DFT results

With DFT-PBE, we obtain for Si2GeO6 (#21) (+1.6% strain along [100], no Poisson relaxation) a mean nearest-neighbour distance of 1.644 Å, a minimum first-shell distance around Ge of 1.750 Å and a longest Ge bond length in the first coordination shell of 1.750 Å. Calculations on Hg4SSeTe2 (#160) with DFT-PBEsol yield a calculated bandgap of 0.0 eV. With vdW-DF2, we obtain for Sr2LaBiO6 (P4/mmm) (remark: doubtful) a density of electronic states g(E) within roughly 0.2 eV on either side of the Fermi level of 0.277 states/eV per atom. Calculations on LiFe2Al3O8 (R3m) with PBE+U yield a largest local magnetic moment (spin contribution) of 4.270 μ_B. As measured, unstrained InSb (F-43m) has a volume of 34.12 Å³/atom (diffraction). Calculations on wurtzite InSb ((11-20) plane strained biaxially by +1.2%) with DFT-PBE yield a cell volume per atom of 37 Å3/atom. Calculations on ordered Cd0.2Zn0.8S (#160) with DFT (LDA) yield a CBM effective mass of 0.15 m_0. Calculations on CsCl (Pm-3m) (-1.5% biaxial strain in the (110) plane) with AM05 yield an energy relative to the unstrained structure of 1.615 meV atom⁻¹ and a mean biaxial stress (tension positive) of -0.524 GPa. Experimentally, GaN (P63mc) has a volume of 11.52 Å³/atom (diffraction). With GFN1-xTB (tight binding), we obtain for β-GaN a cell volume per atom of 13 Å3/atom.